compound; symmetry; case; functional; remark; result; lab value
GaAlPAs; P3m1; +3% biaxial strain in the (0001) plane, other dimensions held; DD-PBE0; -; theoretical VBM–CBM gap 1.26 eV; -
HfFeBC; P4/nmm; +3% biaxial strain in the (001) plane; DFT (PBEsol); not the ground state; magnetic moment per atom 0.30 μB/atom; -
La2Zr2O7; Fd-3m; at 6 GPa; hybrid DFT (HSE06); -; cell volume per atom 13.8 A^3/atom; La2Zr2O7 (Fd-3m) at ambient pressure: volume = 14.35 Å³/atom (diffraction)
BaSnCuSe₃; P2₁/m; -; hybrid DFT (HSE06); doubtful: it includes the strain energy of another functional's geometry; ΔEf -0.96 eV/atom; -
CsInSe3; Cc; -; DFT (LDA); doubtful: it includes the strain energy of another functional's geometry; ΔEf -0.73 eV/atom; -
SrNbF6; Fm-3m; -1.2% uniaxial strain along [110]; DFT (PBEsol); -; "N(E) within ~0.2 eV of EF 1.738 states/eV per atom; E_strain 0.442 meV/atom; σ_uniaxial (tensile > 0) -0.285 GPa"; -
Li₂MnCl₄; I4̄2m; -; DFT (LDA); -; "stiffness matrix element C44 9.72 GPa; maximum site-projected spin moment 4.160 μ_B; magnetocrystalline anisotropy energy E_MCA (positive favors an easy axis) -0.002 meV/atom; uniaxial magnetocrystalline anisotropy constant Ku (positive for easy axis) -0.012 MJ/m³; μ_orb of the most magnetic element 0.006 μ_B; Hill-averaged Poisson ratio 0.353"; -
BaCaTe2; P4/mmm; -; DFT (r2SCAN); -; "stiffness matrix element C33 80.47 GPa; stiffness matrix element C44 14.47 GPa; Hill-averaged Poisson ratio 0.254; polycrystalline longitudinal elastic wave velocity vl 3.679 km/s; transverse acoustic velocity vT in polycrystalline form 2.112 km/s; Debye temperature from elastic constants 206.1 K"; -